First-principles data

[MACE-MPA-0 (machine-learned potential)] zinc-blende NiO: V/N = 12.2 Å³/atom; vs observed: NiO (Fm-3m): volume = 9.11 Å³/atom (diffraction)
[DFT-PBEsol] TaHf2NbSi4 (Pmmm): density ρ = 9.539 g cm⁻³, mean nearest-neighbor separation = 2.624 Å, lattice parameter a = 3.689 Å, length of lattice vector b = 4.637 Å, unit-cell edge length c = 7.564 Å, average distance from the Ta site to its 4 nearest neighbors = 2.605 Å
[DFT-PBE] AlBN₂ (#115), -2% equibiaxial strain in (100): softest optical mode frequency at q = 0 (negative if unstable) = 428.2 cm⁻¹, average ε_∞ = 4.772, long-wavelength index of refraction (isotropic average) = 2.184
[PBE+D3] CuO (#131), +1.6% equibiaxial strain in (001): calculated E_g = 0.00 eV
[DFT-r2SCAN] Sn₈AuAg (#21): enthalpy of formation = 0.09 eV atom⁻¹
[PBE+U] TlMn₈O₁₃ (#148): net magnetization = 1.41 μ_B/atom
[GFN1-xTB (tight binding)] YGa₆InN₈ (#111): bulk modulus B_0 = 95 GPa
[DFT-PBEsol] NaTl-type ZnLi: enthalpy of formation = -0.20 eV atom⁻¹
[DFT-PBEsol] ScNbO4 (Cmmm), on the lattice of GaNbO4: mean nearest-neighbor separation = 1.947 Å, average distance from the Sc site to its 6 nearest neighbors = 2.031 Å
[PBE+D3(BJ)] MoTiSe₄ (#164): V/N = 20.3 Å³/atom
[DFT-PBEsol] CuGaO2 (R3m): lattice parameter a = 3.247 Å, unit-cell edge length c = 15.55 Å, density ρ = 5.799 g cm⁻³, mean nearest-neighbor separation = 1.900 Å; vs observed: CuGaO2 (R-3m): density = 6.034 g/cm³ (X-ray)
[DFT-r2SCAN] MnLi₂N₂ (#164), uniaxially strained by -0.75% along [11̄00]: V/N = 8.2 Å³/atom